Simulation summary

SrPtWO6 (space group P312)
functional: MACE-MPA-0 (machine-learned potential)
V/N: 14.8 Å3/atom

GeSe2 (germanium diselenide) (space group I-42d), (110) plane strained biaxially by +3%
functional: r2SCAN
V/N: 29.1 Å3/atom

Li2Te (lithium telluride) (space group P6_3/mmc)
functional: PET-OMAD-S (machine-learned potential)
V/N: 22.4 Å3/atom
observed: Li2Te (Fm-3m): volume 22.93 Å³/atom (diffraction)

Ba2NCl (space group R-3m)
functional: PET-OMat-S+D3(BJ) (machine-learned potential)
V/N: 27.7 Å3/atom